Calculations on orthorhombic Ge1 Te5 Zn4 [#44] with DFT (r2SCAN) yield a clamped-ion permittivity ε∞ computed with the r2SCAN functional of 9.07. Calculations on orthorhombic K2 O2 Zn1 [#72] with hybrid DFT (HSE06) yield a computed direct band gap of 3.62 eV, a ρ_calc of 3.44 g/cm³ and a formation energy with respect to competing phases of -16 meV/atom. Measurements on it find a density of 3.36 g/cm³ (orthorhombic). With r2SCAN+U, we obtain for orthorhombic Mg1 Mn1 Ni1 O4 [#74] a V/N of 10 Å^3/atom. With DFT (r2SCAN), we obtain for cubic In6 O8 Ru1 Si2 [#225] a V/N of 15 Å^3/atom. Calculations on trigonal Bi2 Cd1 O6 [#150] with DFT (r2SCAN) yield a V/N of 14 Å^3/atom. In the lab, it shows a volume of 13.93 Å³/atom (diffraction). Calculations on KTeOF5 [P4/nmm] with derived from HSE06, and from the study of self-trapping (r2SCAN+rVV10, with the carrier's self-interaction removed), with any spin-orbit correction yield a computed separation of the self-trapped hole level from the CBM (any SOC correction included in the gap) of 2.26 eV. Calculations on tetragonal Be7 Cu16 Ge8 Sn1 Te32 [#81] with HSEsol yield a V/N of 26 Å^3/atom. Calculations on the (10-1) surface of BaCu3PaSe5 [C2/m] with DFT (r2SCAN) yield a γ_surf of 0.3 J/m2. With HSE06, as a correction to r2SCAN, we obtain for a monoclinic Ba1 O9 Te3(10-1) slab [#11] a HSE06 electron affinity of 2.88 eV and an IP (HSE06, most stable facet) of 6.32 eV. With DFT (r2SCAN), we obtain for kesterite Cu2BeSnS4 a V/N of 18 Å^3/atom. With DFT (r2SCAN), we obtain for an orthorhombic Gd1 Hf1 La2 N1 O5(221) slab [#36] (remark: may be polar) a γ_surf of 1.2 J/m2. Calculations on triclinic Be1 Ga23 Nb5 O48 P1 [#1] with DFT (r2SCAN) yield a formation energy per atom of -2.2 eV per atom. Calculations on trigonal Al1 Cu3 O6 Sc2 [#164] with DFT (r2SCAN) yield a net magnetization of 0.0 μ_B/atom. With DFT (r2SCAN), we obtain for rhombohedral In1 Na1 S2 Se1 Zn1 [#160] a ρ_calc of 4.46 g/cm³, a formation energy with respect to competing phases of 36 meV/atom and a cohesive energy Ec of 3.22 eV per atom. With DFT (r2SCAN), we obtain for TiW2Ga2B4 [Immm] a net magnetization of 0.0 μ_B/atom. Calculations on orthorhombic Nb1 Si1 [#62] with DFT (r2SCAN) yield an average energy of a set of vacancies of 0.93 eV. Calculations on Ca3AuN [Pm-3m] with DFT (r2SCAN) yield a ρ_calc of 4.96 g/cm³, a formation energy with respect to competing phases of 34 meV/atom, a cohesive energy Ec of 3.74 eV per atom and a density of states at the Fermi level of 0.49 per eV per atom. With DFT (r2SCAN), we obtain for rhombohedral La2 Pt2 Y1 [#148] a B0 of 64 GPa. Calculations on tetragonal dimanganese boride [#129] with DFT (r2SCAN) yield a ρ_calc of 5.98 g/cm³, a formation energy with respect to competing phases of 273 meV/atom, a cohesive energy Ec of 4.26 eV per atom and a density of states at the Fermi level of 0.58 per eV per atom. In experiments on Mn2B (phase not stated), the density is 6.9 g/cm³. With DFT (r2SCAN), we obtain for a monoclinic Be2 N4 Si1 Sn1(100) slab [#7] a γ_surf of 2.0 J/m2. Calculations on tetragonal Al1 Fe2 Os2 Sb1 Ti2 [#115] with DFT (r2SCAN) yield a shear elastic modulus of 133 GPa and a Young's modulus E of 335 GPa. With DFT (r2SCAN), we obtain for Hf2Sn3O10 [Cmmm] a clamped-ion permittivity ε∞ computed with the r2SCAN functional of 4.21. Calculations on Ni4Al2Ti9O25 [P21/m] with DFT (r2SCAN) yield a maximum local magnetic moment of 1.61 μB, a μ0M of 0.00 T and a magnetic energy difference ΔE = E_other − EFM (lowest-energy other order) of -4 meV per magnetic atom. With r2SCAN+rVV10, we obtain for tetragonal K2 Pd1 S4 Sn1 [#140] a net magnetization of 0.0 μ_B/atom. With DFT (r2SCAN), we obtain for orthorhombic B5 Mg2 V1 [#63] a ρ_calc of 3.46 g/cm³, a formation energy with respect to competing phases of 117 meV/atom, a cohesive energy Ec of 5.16 eV per atom and a density of states at the Fermi level of 0.23 per eV per atom. With hybrid DFT (HSE06), we obtain for orthorhombic Cs3 In1 O3 [#64] a computed bandgap of 3.7 eV. With r2SCAN+D4, we obtain for triclinic As3 H1 O8 [#1] a B0 of 31 GPa. With DFT (r2SCAN), we obtain for trigonal B8 Mg2 Na2 Tb3 Zr2 [#164] a V/N of 16 Å^3/atom. With hybrid DFT (HSE06), we obtain for orthorhombic Al3 In1 N4 [#31] a V/N of 11 Å^3/atom. Calculations on monoclinic Ag1 Cd4 In1 Se4 Te2 [#5] with r2SCAN+rVV10 yield a formation energy per atom of -0.6 eV per atom. Calculations on the N_S defect in hexagonal magnesium sulfide [#194] with r2SCAN, against HSE06's band edges yield an ionisation energy EA of the nitrogen acceptor measured from the valence-band edge of 0.86 eV and a distance of the deepest charge transition level from the closer band edge of 0.86 eV. Calculations on cubic As7 Ga8 Sb1 [#216] with DFT (r2SCAN) yield a computed bandgap of 0.6 eV.